| formula | theory | mean atomic volume [Å3/atom] | expt. |
|---|---|---|---|
| chlorargyrite (AgCl) | rev-vdW-DF2 | 21.2 | volume 21.33 Å³/atom (diffraction) |